DFT results

HfWO5 [#5], biaxial ε∥ = +1.2%, (100) plane
functional: GGA-PBEsol
effective mass of electrons: 1.90 m0

ordered Hf0.5Ti0.5O2 [#115]
functional: GGA-PBEsol
remark: doubtful: it includes the strain energy of another functional's geometry
formation energy per atom: -3.3 eV per atom
observed: HfTiO4 (orthorhombic alpha-PbO2 type, disordered, Pbcn): formation enthalpy -2034 kJ/mol, or -3.513 eV/atom (powder, 298 K, oxide-melt solution calorimetry with tabulated oxide enthalpies)

alpha-CsCl [Pm-3m], +1.5% biaxial strain in the (001) plane, other dimensions held
functional: GW (G0W0@PBE)
theoretical band-gap energy: 7.3 eV
observed: unstrained CsCl (Pm-3m): band gap 8.3 eV

Ba2ZrSnO6 [P4/mmm]
functional: GGA-PBE
remark: doubtful
directional harmonic mean hole mass ⟨1/mh*⟩⁻¹: 1.394 m0

TaVMoO8 [P1], P1 order with 80% unlike pairs
functional: LDA
remark: doubtful: it includes the strain energy of another functional's geometry
formation energy per atom: -2.6 eV per atom

Zn2SSe [R3m], +0.8% uniaxial strain along [0001]
functional: Stillinger-Weber (force field)
cell volume per atom: 21 A^3/atom

TiMoSe2S2 [#187], biaxial ε∥ = -3%, (0001) plane
functional: PBE+D3(BJ)
unit-cell parameter a: 3.175 angstrom
cell parameter along the c axis: 12.49 angstrom
ρ: 5.574 g cm⁻³
⟨dNN⟩: 2.458 angstrom
minimum first-shell coordination distance d_min of Se: 2.511 angstrom
longest Se–neighbour distance in the first coordination sphere: 2.511 angstrom

ordered Hf0.5Ti0.5S2 [#164], +2% equibiaxial strain in (0001), other strain components zero
functional: HSE
theoretical min. direct gap: 1.201 eV

marcasite-type NiAs2, biaxial ε∥ = +0.8%, (001) plane
functional: GGA-PBEsol
longest Ni–neighbour distance in the first coordination sphere: 2.378 angstrom
strain along the (001) plane normal: -0.827 %

CoPd3GeSi3 [#6], biaxial ε∥ = +1%, (001) plane
functional: LDA
DOS within ~0.2 eV of EF: 0.279 states/eV per atom
strain energy Es: 2.102 meV/atom
mean biaxial stress (tension positive): 2.465 GPa

Ga2AlAs3 [#44], +2% equibiaxial strain in (001), other strain components zero
functional: GGA-PBEsol
remark: without LO-TO splitting
highest phonon wavenumber at q = 0 (without LO–TO splitting): 338 cm^-1

InB5P2Sb4 [P3m1]
functional: GGA-PBEsol
cell volume per atom: 18 A^3/atom

SiO2 [#180], biaxial ε∥ = -1%, (11-20) plane
functional: GGA-PBE
remark: doubtful
directional harmonic mean hole mass ⟨1/mh*⟩⁻¹: 3.010 m0

Co4HfZrSi4 [#12]
functional: SevenNet-0 (machine-learned potential)
formation energy per atom: -0.8 eV per atom

BaAl2HfO6 [#123]
functional: r²SCAN
directional harmonic mean hole mass ⟨1/mh*⟩⁻¹: 1.991 m0

Ga3YN4 [#8]
functional: GGA-PBE
remark: without LO-TO splitting
highest phonon wavenumber at q = 0 (without LO–TO splitting): 665 cm^-1